First-principles data

HSE06 gives Cu3 W1 (space group No. 225) (-3.6% (001) biaxial strain) an average Fermi velocity of 5.026 10⁵ m/s.

In experiments on EuCuAs (hexagonal Ni2In-type, P63/mmc), the saturation moment per atom is 2.333 μB (single crystal, in a saturating field, 2 K, vibrating sample magnetometry). PBEsol predicts that EuCuAs (space group I41md) has a total magnetic moment per atom of 2.33 Bohr magnetons per atom.

SevenNet-l3i5 (machine-learned potential) predicts that MgCu7O8 (space group Cm) (remark: doubtful: it relaxed to a cell whose proportions differ from the given one's by over 8%) has a V/N of 11.7 Å³ per atom.

r²SCAN gives MgSnPBi (space group I212121) a computed band gap E_g of 0.27 eV.

TPSS gives Al1 Ru3 W4 (space group No. 47) a density of states N(E) averaged over approximately E_F ± 0.2 eV of 1.105 states/eV per atom.

PET-OMat-S (machine-learned potential) predicts that Pt2 Sb1 Y1 (space group No. 194) (remark: without LO-TO splitting) has a highest Γ-point phonon frequency of 154 1/cm.

As measured, unstrained K2GeF6 (P-3m1) has a refractive index of 1.383 (single crystal, at 589 nm, in the basal plane). PBEsol gives trigonal potassium germanium fluoride (ε_biax = +2.4% in the (0001) plane, all other strains zero) a softest optical mode frequency at q = 0 (negative if unstable) of 50.42 1/cm, a mean electronic dielectric constant ε_∞ of 2.059, a directionally averaged long-wavelength refractive index of 1.435 and a Δn (n_e − n_o) of -0.015.

r2SCAN+D3(BJ) predicts that ordered WSe1.25Te0.75 (space group No. 8) (uniaxial strain ∥ [010]: +3.6%, transverse dimensions constant) has an electron band mass of 0.47 m_e.

In the lab, Li2CdGeS4 (Pmn21) shows an optical gap of 3.15 eV (powder, direct, diffuse reflectance). PBEsol predicts that Li2CdGeS4 (space group I-42m) has a computed band gap E_g of 2.19 eV.

PET-OMAD-S+D3(BJ) (machine-learned potential) gives ordered In0.8Ga0.2N (space group No. 119) a modulus of rigidity (Hill average) of 55.39 GPa, an E_VRH of 147.4 GPa, a single-crystal elastic constant C11 of 238.3 GPa, a single-crystal elastic constant C12 of 70.97 GPa, a single-crystal elastic constant C13 of 124.6 GPa and a single-crystal elastic constant C33 of 190.6 GPa.

When unstrained SiC (alpha, wurtzite, P63mc) is measured, the electron mass is 0.6 m_e (300 K). HSE06 gives SiC (space group P3m1) (+1% biaxial strain in the (11-20) plane) an electron band mass of 0.35 m_e.

PBEsol predicts that Ga1 Gd4 Hg2 Pt1 (space group No. 47) (uniaxial [010] strain of -2.25%) (remark: without LO-TO splitting) has a highest Γ-point phonon frequency of 151 1/cm.

MACE-MPA-0 (machine-learned potential) predicts that Cs2 I6 In1 Lu1 (space group No. 123) (remark: without LO-TO splitting) has a highest Γ-point phonon frequency of 141 1/cm.

BEEF-vdW predicts that Ti3Co4 (space group I4/mmm) has a softest optical mode frequency at q = 0 (negative if unstable) of 102.1 1/cm.

optB88-vdW predicts that Co2 Cu3 Ni2 (space group No. 44) (P = 4 GPa) has a density of states N(E) averaged over approximately E_F ± 0.2 eV of 1.056 states/eV per atom, a spin polarization P close to the Fermi level of -67.54 % and a largest local spin magnetic moment μ_spin of 1.518 μB.

SevenNet-0 (machine-learned potential) gives Cu1 P1 Se2 Y2 (space group No. 119) a V/N of 29.2 Å³ per atom.

SCAN predicts that Mo1 Re1 S4 (space group No. 11) (remark: doubtful: it includes the strain energy of another functional's geometry) has an enthalpy of formation of -0.64 eV/atom.

WC gives Sn2Ge2C3 (space group R3m) a density of states N(E) averaged over approximately E_F ± 0.4 eV of 0.232 states/eV per atom.

v2-sregTM gives Ge1 Nd1 Si1 (space group No. 63) a total magnetic moment per atom of 1.08 Bohr magnetons per atom.

r²SCAN predicts that Ba5YC6 (space group C2/m) has a density of states N(E) averaged over approximately E_F ± 0.4 eV of 1.135 states/eV per atom.

AM05 predicts that Cu3 Nb5 (space group No. 123) has a computed band gap E_g of 0.00 eV.

When Co2B (I4/mcm) is measured, the ordered moment is 0.8 μB (tetragonal CuAl2-type, for Co). HSE06 predicts that dicobalt boride (Co2B) (space group No. 140) has a density of states N(E) averaged over approximately E_F ± 0.2 eV of 0.236 states/eV per atom, a spin polarization P close to the Fermi level of -15.93 % and a largest local spin magnetic moment μ_spin of 1.675 μB.

r²SCAN predicts that ordered Cr2FeAl0.5Ga0.5 (space group No. 59) (-1% (010) biaxial strain) has a distance from Ga to its farthest first-shell neighbor of 2.828 Å and a strain component in the direction normal to (010) of 0.663 %.

HSE06 predicts that Ag1 P1 Pt5 (space group No. 123) has a computed band gap E_g of 0.00 eV.

PBEsol gives Bi2 Fe1 Y6 (space group No. 189) a density of states N(E) averaged over approximately E_F ± 0.2 eV of 1.021 states/eV per atom, a spin polarization P close to the Fermi level of 13.53 %, a largest local spin magnetic moment μ_spin of 1.278 μB, a magnetocrystalline anisotropy energy (MAE, easy axis positive) of -0.006 meV per atom, a magneto-crystalline anisotropy energy (MAE) per volume (positive values favour an easy axis) of -0.036 MJ/m³ and a local orbital moment on the most magnetic species of 0.049 μB.

PBEsol predicts that PdPt2SbTe (space group P21/m) has a V/N of 19.8 Å³ per atom.

MACE-MPA-0 (machine-learned potential) predicts that Al2 Ga1 P3 (space group No. 156) (uniaxial [0001] strain of +0.8%) has a V/N of 20.9 Å³ per atom.

As measured, CuS (covellite, P63/mmc) has a formation enthalpy of -53.1 kJ/mol (298.15 K). TM predicts that copper(II) sulphide (CuS) (space group No. 186) has an enthalpy of formation of -0.10 eV/atom.

LAK gives C5H13Cl3N2Mg (space group No. 4) an electron band mass of 1.11 m_e.

PBEsol+DMFT predicts that Ta7V (space group Pmmm) has a maximum dynamically screened moment of a d shell in the paramagnetic state of 0.610 μB, a maximum instantaneous local moment of a d shell of 1.952 μB and a quasiparticle mass enhancement of 1.128.

Experiment gives C10H8 (P21/c) at ambient pressure a volume of 10.22 Å³/atom (173 K, diffraction). MACE-MPA-0+D3(BJ) (machine-learned potential) gives naphthalene (C10H8) (P = 1 GPa) (remark: doubtful: it relaxed to a cell whose proportions differ from the given one's by over 8%) a V/N of 9.0 Å³ per atom.

r²SCAN gives N5 Ru1 Zr5 (space group No. 12) (uniaxial [100] strain of -1.5%) a length of lattice vector a of 9.912 Å, a b-axis length of 4.650 Å, a lattice constant c of 6.437 Å, a calculated density of 7.411 g/cc, an average nearest-neighbor distance of 2.203 Å and a distance from ruthenium to the closest atom in its first coordination shell of 2.267 Å.